{"formula": "Ba3Lu4O9", "sg": "R3", "xc": "HSE06", "calculated band gap E_g [eV]": 5.00, "experimental value": "band gap = 5.64 eV (powder, diffuse reflectance)"}
{"formula": "Y5GaS4", "sg": "Cmcm", "xc": "PBEsol", "G [GPa]": 44, "elastic modulus [GPa]": 114}
{"formula": "MoAs2Se", "sg": "P-1", "xc": "HSE06+D3", "mass per unit volume [g/cm^3]": 6.84, "formation energy ΔE_cp relative to the most competing phases [meV/atom]": 94}
{"formula": "Co3NiPt4", "sg": "P4mm", "xc": "r²SCAN", "magnetization M [μB per atom]": 0.98}
{"formula": "TeS2", "sg": "R-3m", "xc": "HSE06+D3", "ΔH_f [eV per atom]": 0.14}
{"formula": "Cu2ZnSiTeSe3", "sg": "Cm", "case": "Ni on Cu's site", "xc": "the study of a defect (r2SCAN, along one configuration coordinate)", "Huang-Rhys factor of the defect": 4.9, "room-temperature linewidth of the acceptor emission band [eV]": 0.19}
{"formula": "Tl2Si2O7", "sg": "P21/c", "xc": "r²SCAN", "mass per unit volume [g/cm^3]": 6.84, "cohesive energy [eV per atom]": 5.02}
{"formula": "RbSc2Hf5N8", "sg": "P63/mmc", "xc": "r²SCAN", "elongation of the equilibrium crystal habit": 1, "flatness of the Wulff construction": 7.05, "surface area fraction of the dominant form on the equilibrium crystal shape [%]": 79, "mean surface energy of the equilibrium morphology [J m⁻²]": 0.74}
{"formula": "Ga3RhO6", "sg": "P21/m", "xc": "r²SCAN", "magnetization M [μB per atom]": 0.00}
{"formula": "Pd3Se4", "sg": "Fd-3m", "xc": "r²SCAN", "ΔH_f [eV per atom]": -0.33}
{"formula": "Ca3B2N4", "sg": "Cmce", "xc": "r²SCAN", "mass per unit volume [g/cm^3]": 2.53, "formation energy ΔE_cp relative to the most competing phases [meV/atom]": -68, "cohesive energy [eV per atom]": 5.56, "experimental value": "Ca3B2N4 (β, cubic, Im-3m): density = 2.511 g/cm³ (calculated from X-ray cell)"}
{"formula": "LuBi3O6", "sg": "R-3", "xc": "HSE06", "calculated minimum direct energy gap [eV]": 3.58, "calculated E_g^SOC [eV]": 3.17}
{"formula": "NaV6O15", "sg": "P-1", "xc": "r²SCAN", "ΔH_f [eV per atom]": -2.52, "experimental value": "NaV6O15 (C2/m): formation enthalpy = -1200 kcal/mol (298 K)"}
{"formula": "KAgO", "sg": "I4/mmm", "xc": "HSE06", "calculated minimum direct energy gap [eV]": 2.90, "mass per unit volume [g/cm^3]": 3.99, "formation energy ΔE_cp relative to the most competing phases [meV/atom]": -83, "experimental value": "KAgO (tetragonal, I-4): density = 4.01 g/cm³ (directly measured density)"}
{"formula": "KLa2Te3(0001) surface", "sg": "P63/mmc", "xc": "r2SCAN+rVV10", "surface formation energy [J m⁻²]": 0.47}
{"formula": "Mg2ZnTeO6", "sg": "Pna21", "xc": "r2SCAN+rVV10", "mass per unit volume [g/cm^3]": 5.13, "formation energy ΔE_cp relative to the most competing phases [meV/atom]": 5, "cohesive energy [eV per atom]": 4.59}
{"formula": "SrLa7Al8O24", "sg": "Pm-3m", "case": "neutral vacancy on the oxygen sublattice, O-rich", "xc": "r²SCAN", "formation energy E_f [eV]": 0.50}
{"formula": "Ti2Mo4CoAl(01-15) surface", "sg": "R-3m", "xc": "r²SCAN", "surface formation energy [J m⁻²]": 2.65}
{"formula": "AlIrBr6", "sg": "C2", "xc": "HSE06", "calculated minimum direct energy gap [eV]": 3.28, "calculated E_g^SOC [eV]": 3.19}
{"formula": "LiPb3SiSe4Br3", "sg": "P63", "xc": "HSE06", "atomic volume [Å^3/atom]": 28.9}
{"formula": "WMo2C3", "sg": "P63/mmc", "xc": "r²SCAN", "compression modulus [GPa]": 351}
{"formula": "La2BeB7(121) surface", "sg": "Pmc21", "xc": "r²SCAN", "surface formation energy [J m⁻²]": 1.78}
{"formula": "Pd6Ge2Te", "sg": "P-62c", "xc": "r2SCAN+rVV10", "G [GPa]": 27, "elastic modulus [GPa]": 77}
{"formula": "Ni7Ge", "sg": "Fm-3m", "xc": "r²SCAN", "ΔH_f [eV per atom]": -0.10}